Computed values

ordered Sn0.5Si0.5O2 (F222), -2% isotropic strain within the (001) plane by PBE → unit-cell parameter a 5.076 angstrom, length of lattice vector b 9.964 angstrom, unit cell dimension c 16.66 angstrom, crystallographic density D_x 3.322 g cm⁻³, mean nearest-neighbour distance 1.733 angstrom, min. O–1NN distance 1.621 angstrom
Ru3Ga4 (C2/m), -0.5% isotropic strain within the (100) plane by r²SCAN → density of states N(E) averaged over approximately E_F ± 0.2 eV 0.697 states/eV per atom
HfW2TiSi4 (Pm) by PBEsol → unit-cell parameter a 4.869 angstrom, length of lattice vector b 4.014 angstrom, unit cell dimension c 6.087 angstrom, crystallographic density D_x 9.863 g cm⁻³, mean nearest-neighbour distance 2.535 angstrom, interaxial angle β in the conventional cell 90.84 deg
WO (Pm-3m) by r²SCAN → compression modulus 326 GPa
TiNb (Cmmm) by WC → density of states N(E) averaged over approximately E_F ± 0.2 eV 1.655 states/eV per atom, average v_F 3.718 10⁵ m/s
In5GaTe6, two-dimensional (2D) nanosheet by r²SCAN → mean nearest-neighbour distance 2.764 angstrom, separation of the outermost nuclei along the surface normal 5.633 angstrom, unit-cell parameter a 4.290 angstrom, length of lattice vector b 22.32 angstrom, mean distance d_avg of the 3 nearest atoms from the Te site 2.826 angstrom
KLaSn2O6 (P4/mmm), +3% (001) biaxial strain, out-of-plane dimension fixed by SevenNet-l3i5 (machine-learned potential) → E_strained − E_unstrained 24.48 meV/atom, average in-plane stress (σ_xx + σ_yy)/2 (tensile > 0) 8.781 GPa
tetragonal Ruddlesden-Popper Sr3Hf2O7 (I4/mmm) by r²SCAN → effective mass of electrons 0.51 m_e
Y3AlN4 (I4/mmm), Immm chemical order, 50% hetero-pairs by PBEsol → E_f -1.52 eV/atom
AgCu7O4 (C2/m) by revTPSS (remark: doubtful: it includes the strain energy of another functional's geometry) → E_f -0.20 eV/atom
Zn3In2S6 (P3m1) by SevenNet-l3i5+D3(BJ) (machine-learned potential) → volume per atom 21.5 A^3/atom; vs experimental value: volume 22.29 Å³/atom (diffraction)
Au7Ag (Pmmm), +0.75% uniaxial strain along [001] by r²SCAN → total DOS at the Fermi energy 0.275 states/eV per atom
FePdNi2 (R3m) by MACE-MPA-0 (machine-learned potential) (remark: without LO-TO splitting) → highest optical phonon frequency at Γ 276 cm^-1
Sr2ZrRuO6 (C2/m), +1.5% uniaxial strain along [100] by PBEsol → unit-cell parameter a 9.916 angstrom, length of lattice vector b 5.625 angstrom, unit cell dimension c 5.710 angstrom, crystallographic density D_x 5.982 g cm⁻³, mean nearest-neighbour distance 2.098 angstrom, min. Ru–1NN distance 1.974 angstrom
tetragonal SnP, -3% isotropic strain within the (001) plane by PET-MAD-S 1.6 (machine-learned potential) → volume per atom 21.4 A^3/atom
WMoSeTe3 (P3m1) by MS2 (remark: doubtful: it includes the strain energy of another functional's geometry) → E_f -0.28 eV/atom
Li2VSe2 (Fmm2), +2% (001) biaxial strain, out-of-plane dimension fixed by PET-OMat-S (machine-learned potential) → E_strained − E_unstrained 3.676 meV/atom, average in-plane stress (σ_xx + σ_yy)/2 (tensile > 0) 1.398 GPa
ordered PbS0.5Se0.5 (R-3m) by HSE03 → calculated energy band gap 0.54 eV; vs experimental value: PbS0.5Se0.5 (alloy, Fm-3m): band gap 0.33 eV (300 K)
HfCo2 (Fd-3m) by PBE (remark: without LO-TO splitting) → highest optical phonon frequency at Γ 316 cm^-1
ordered Si0.25Ge0.75 (P3m1) by LAK → volume per atom 23.2 A^3/atom
KLaTi2O6 (Amm2) by PBEsol → calculated energy band gap 1.82 eV
Ca2AsVO6 (I4/m) by LDA → density of states N(E) averaged over approximately E_F ± 0.2 eV 0.440 states/eV per atom, spin polarisation of the electronic states near the Fermi level 91.13 %, maximum spin magnetic moment on a single atom 1.848 μB
BeGeAs2 (R3m) by PET-MAD-S 1.6 (machine-learned potential) (remark: without LO-TO splitting) → highest optical phonon frequency at Γ 525 cm^-1
PbSiC2 (R3m), -3% biaxial strain in the (0001) plane, other dimensions held by PBE → mean nearest-neighbour distance 1.952 angstrom, min. Si–1NN distance 1.827 angstrom, longest center-to-vertex distance in the Si coordination polyhedron 1.991 angstrom